Calculated properties

cubic Cu$_{3}$Er$_{3}$Sb$_{4}$ [I$\bar{4}$3d] was studied in DFT-HSE06 (remark: 4f levels left out), where its computed minimum vertical gap between the valence and conduction bands equals 0.73 eV and its bandgap calculated with spin–orbit coupling (SOC) equals 0.55 eV.

Within DFT-HSE06, monoclinic Sn$_{5}$O$_{6}$ [P2$_{1}$/c] is found to have a computed minimum vertical gap between the valence and conduction bands of 2.25 eV.

Within DFT-HSE06, Ba2HfSnO6 [Fm-3m] is found to have a computed minimum vertical gap between the valence and conduction bands of 5.91 eV, a bandgap calculated with spin–orbit coupling (SOC) of 5.91 eV, a ρ of 7.78 g/cc and an energy above the lowest-energy combination of other phases of -8 meV/atom.

Experimentally, Cu2WS4 (I-42m) has a band gap of 2.1 eV (powder, diffuse reflectance). Within r²SCANh, I-copper tungsten sulfide is found to have a computed minimum vertical gap between the valence and conduction bands of 2.69 eV, a bandgap calculated with spin–orbit coupling (SOC) of 2.34 eV, a ρ of 4.66 g/cc and an energy above the lowest-energy combination of other phases of 0 meV/atom.

Within DFT-HSE06, PtTh2N2 [P-3m1] is found to have a computed minimum vertical gap between the valence and conduction bands of 1.14 eV and a bandgap calculated with spin–orbit coupling (SOC) of 0.89 eV.

Within DFT-HSE06, tetragonal MgLi$_{2}$GeSe$_{4}$ [I$\bar{4}$] is found to have a computed minimum vertical gap between the valence and conduction bands of 3.15 eV and a bandgap calculated with spin–orbit coupling (SOC) of 2.93 eV.

trigonal HfGaSe$_{3}$ [P$\bar{3}$m1] was studied in r²SCANh, where its computed minimum vertical gap between the valence and conduction bands equals 2.10 eV, its bandgap calculated with spin–orbit coupling (SOC) equals 1.18 eV, its ρ equals 6.16 g/cc and its energy above the lowest-energy combination of other phases equals 2 meV/atom.

Within DFT-HSE06, triclinic Al$_{3}$GaSc$_{2}$Lu$_{2}$O$_{12}$ [P$\bar{1}$] is found to have a computed minimum vertical gap between the valence and conduction bands of 6.92 eV, a ρ of 6.63 g/cc and an energy above the lowest-energy combination of other phases of 54 meV/atom.

Within DFT-HSE06, tetragonal VNa$_{2}$CsS$_{4}$ [I$\bar{4}$2m] is found to have a computed minimum vertical gap between the valence and conduction bands of 2.45 eV.

trigonal IrSbI [P$\bar{3}$m1] was studied in DFT-HSE06, where its computed minimum vertical gap between the valence and conduction bands equals 2.03 eV.

Within DFT-HSE06, orthorhombic AlInSr$_{2}$O$_{5}$ [Ima2] is found to have a computed minimum vertical gap between the valence and conduction bands of 3.39 eV.

In experiments on Sc0.20Al0.80N (wurtzite, P63mc), the band gap is 5.4 eV (film, optical absorption). Within DFT-HSE06, ScAl4N5 [R3m] is found to have a computed minimum vertical gap between the valence and conduction bands of 2.81 eV.

tetragonal scandium pyrogermanate (Sc$_{2}$Ge$_{2}$O$_{7}$) [P4$_{1}$2$_{1}$2] was studied in DFT-HSE06, where its computed minimum vertical gap between the valence and conduction bands equals 5.93 eV and its bandgap calculated with spin–orbit coupling (SOC) equals 5.93 eV.

CaSnTe2 [P-3m1] was studied in HSE06+D3, where its computed minimum vertical gap between the valence and conduction bands equals 1.37 eV, its bandgap calculated with spin–orbit coupling (SOC) equals 1.20 eV, its ρ equals 5.54 g/cc and its energy above the lowest-energy combination of other phases equals 70 meV/atom.

trigonal Al$_{2}$AsS [P$\bar{3}$m1] was studied in DFT-HSE06, where its computed minimum vertical gap between the valence and conduction bands equals 1.55 eV, its bandgap calculated with spin–orbit coupling (SOC) equals 1.45 eV, its ρ equals 2.83 g/cc and its energy above the lowest-energy combination of other phases equals 96 meV/atom.

monoclinic MoTe$_{5}$O$_{18}$ [P2$_{1}$] was studied in DFT-HSE06, where its computed minimum vertical gap between the valence and conduction bands equals 3.09 eV and its bandgap calculated with spin–orbit coupling (SOC) equals 3.02 eV.